ZnCdCa [#46], +3% equibiaxial strain in (001) | PET-OMAD-S (machine-learned potential) | mean atomic volume 23.3 A^3/atom
Mo3VGe4Si4 [#44] | r2SCAN | mean atomic volume 14.1 A^3/atom
CoCu3 [Cmmm], -1.5% biaxial strain in the (001) plane | PET-OMat-S (machine-learned potential) | mean atomic volume 11.3 A^3/atom
ordered Mg0.5Zn0.5Te [#156], +1.5% equibiaxial strain in (11-20) | LAK | mean atomic volume 33.1 A^3/atom
ordered PtGe0.25Si0.75 [#6] | PBEsol | mean atomic volume 15.2 A^3/atom
GaZnYO4 [#160], -0.8% equibiaxial strain in (10-10) | PBE | mean atomic volume 12.7 A^3/atom
ordered Si1.5Ge1.5P4 [#6] | MACE-MPA-0 (machine-learned potential) | mean atomic volume 21.6 A^3/atom
CoAg2F4 [#55] | PBE+U | mean atomic volume 14.4 A^3/atom
Al4PSbAs2 [#82], +1.6% equibiaxial strain in (001) | PET-OMAD-S (machine-learned potential) | mean atomic volume 24.0 A^3/atom
ordered Ge0.9375Si0.0625 [#6] | Tersoff (force field) | mean atomic volume 22.5 A^3/atom
scandium sesquioxide (Sc2O3) [#160], ε_[1-100] = -0.5%, uniaxial | PBEsol | mean atomic volume 12.1 A^3/atom [experiment: unstrained Sc2O3 (Ia-3): volume 11.80 Å³/atom (diffraction)]
BiNa3O4 [#65] | PBEsol | mean atomic volume 13.1 A^3/atom [experiment: BiNa3O4 (P2/c): volume 13.08 Å³/atom (diffraction)]
WV [#65] | PBE | mean atomic volume 14.7 A^3/atom
CoRuSi4 [#166], at a pressure of 10 GPa | r2SCAN | mean atomic volume 13.0 A^3/atom
GaScO3 [#12], +1.2% equibiaxial strain in (010) | PBE | mean atomic volume 12.4 A^3/atom
Mn2PCl [#166] | PBEsol (remark: not the ground state) | mean atomic volume 15.6 A^3/atom
GaIn2AlO6 [#146] | MACE-MPA-0 (machine-learned potential) | mean atomic volume 11.2 A^3/atom
SnMgO2 [#11], ε_[010] = +0.5%, uniaxial | revPBE+D3(BJ) | mean atomic volume 15.4 A^3/atom
Cr4Na4PAs3 [#25] | PBEsol | mean atomic volume 18.4 A^3/atom
YLaMgO4 [#107], at a pressure of 2 GPa | PBEsol | mean atomic volume 12.4 A^3/atom
monoclinic MnSb2S4 | r²SCAN+rVV10 | mean atomic volume 23.5 A^3/atom [experiment: MnSb2S4 (Pnma): volume 22.45 Å³/atom (diffraction)]
AuScSbCl [R3m], at 1.5 GPa | SevenNet-l3i5 (machine-learned potential) | mean atomic volume 25.1 A^3/atom
Zn2ReLa [#123] | PBEsol | mean atomic volume 18.2 A^3/atom
wurtzite aluminium antimonide [#186] | PBE+D3(BJ) | mean atomic volume 29.0 A^3/atom [experiment: AlSb (F-43m): volume 28.86 Å³/atom (diffraction)]